C6H28N6S6Si2 in No. 2 by DFT-PBEsol → volume per atom 10 Å³/atom
MoOs3 in No. 59, (100) biaxial strain, ε = +1.5% by DFT-PBEsol → volume per atom 15 Å³/atom
NaTbSe2 in No. 166, (11-20) biaxial strain, ε = -1.5% by DFT-PBEsol → volume per atom 25 Å³/atom
In2Ga3As2Bi3 in Imm2, +0.75% biaxial strain in the (001) plane by SevenNet-0 (machine-learned potential) → volume per atom 32 Å³/atom
CoSCl in No. 12 by r2SCAN+rVV10 → volume per atom 18 Å³/atom
YFeIrSi2 in No. 119, (001) biaxial strain, ε = -2% by r2SCAN+rVV10 → volume per atom 15 Å³/atom
Sc4AsP3S8Se8 in No. 5 by DFT (r2SCAN) → volume per atom 25 Å³/atom
ordered Rb0.75K0.25InSbH in No. 160 by hybrid DFT (HSE06) → volume per atom 31 Å³/atom
SrInVF6 in P312 by hybrid DFT (HSE06) → volume per atom 19 Å³/atom
BaSrPBr in No. 160 by PET-OMat-S (machine-learned potential) → volume per atom 35 Å³/atom
ordered Hg0.5Zn0.5S0.75Te0.25 in No. 160, (11-20) biaxial strain, ε = -1% by Stillinger-Weber (force field) → volume per atom 24 Å³/atom
La2Ni17 in R-3m by PET-OMat-S (machine-learned potential) → volume per atom 13 Å³/atom
V5Ru4Co in P4/mmm, -0.75% biaxial strain in the (001) plane by PET-OMat-S (machine-learned potential) → volume per atom 13 Å³/atom
BaCdTiSe4 in No. 11, (100) biaxial strain, ε = -1% by DFT-PBEsol → volume per atom 27 Å³/atom
IrPtCuAl6 in No. 99 by DFT (r2SCAN) → volume per atom 17 Å³/atom
Mg2AlSi2 in No. 71 by DFT-PBEsol → volume per atom 18 Å³/atom
MoNiAg2Al6 in No. 38, under 3 GPa by DFT-PBEsol → volume per atom 14 Å³/atom
Ba5V5O14 in No. 164 by DFT-PBEsol (remark: doubtful) → volume per atom 14 Å³/atom
Nb3Ru in No. 63 by DFT (r2SCAN) → volume per atom 17 Å³/atom
Sr3V2O8 in R-3m by MACE-MPA-0 (machine-learned potential) → volume per atom 15 Å³/atom [experimental value: volume 14.10 Å³/atom (diffraction)]
LaGeBi2 in P4/mmm by PET-OMat-S (machine-learned potential) → volume per atom 29 Å³/atom
ordered ZrSi2.5Ge1.5C2 in No. 160, under 1 GPa by DFT-PBEsol → volume per atom 15 Å³/atom
La3CuO6 in No. 10 by DFT (r2SCAN) → volume per atom 15 Å³/atom
Mg3N2 in R-3c by DFT (r2SCAN) → volume per atom 12 Å³/atom
Hf4RuRh in P4/mmm by WC → volume per atom 18 Å³/atom
orthorhombic NiGe in Pnma, +1% biaxial strain in the (001) plane by DFT-PBEsol → volume per atom 13 Å³/atom [experimental value: unstrained NiGe (Pnma): volume 13.40 Å³/atom (diffraction)]
Al3P2As in P3m1, at 1 GPa by GFN1-xTB (tight binding) → volume per atom 21 Å³/atom
C12H12S4 in No. 14, under 4 GPa by r2SCAN+D3(BJ) → volume per atom 9 Å³/atom [experimental value: C12H12S4 (P21/c) at ambient pressure: volume 10.66 Å³/atom (296 K, diffraction)]
Nb5B6 in No. 65, (001) biaxial strain, ε = +0.5% by DFT-PBEsol → volume per atom 11 Å³/atom
C9H6FeO8 in No. 2, under 0.5 GPa by HSE06+D3(BJ) → volume per atom 11 Å³/atom [experimental value: C9H6FeO8 (P-1) at ambient pressure: volume 11.81 Å³/atom (100 K, diffraction)]
NbAg3 in Pm-3m by DFT-PBEsol → volume per atom 17 Å³/atom
Pb5SnZnTe7 in No. 160 by DFT-PBEsol → volume per atom 31 Å³/atom